compound; symmetry; case; expt.; functional; result
Bh CoPt; P-6m2; (11-20) surface, 6.7 Å film; -; PBEsol; "N(E) within ~0.2 eV of EF 1.364 states/eV per atom; spin polarisation in the vicinity of the Fermi level -70.64 %; maximum atom-resolved spin moment 2.002 Bohr magnetons"
GeSi4Sn; P-1, triclinic; -; -; PBEsol; E_form 0.05 eV/atom
AlAs2In2Sb; Imm2, orthorhombic; -; -; PET-OMAD-S+D3(BJ) (machine-learned potential); "Hill shear modulus 25.10 GPa; VRH-averaged elastic modulus E 65.65 GPa; Poisson's ratio (Voigt–Reuss–Hill average) 0.308; Vickers hardness (empirical model) 3.790 GPa; longitudinal acoustic velocity (polycrystalline average) 4.123 km s⁻¹; polycrystalline transverse sound velocity 2.172 km s⁻¹"
TiS2; P-3m1; -; volume = 18.96 Å³/atom (diffraction); LDA; volume per atom 17.3 Å³ per atom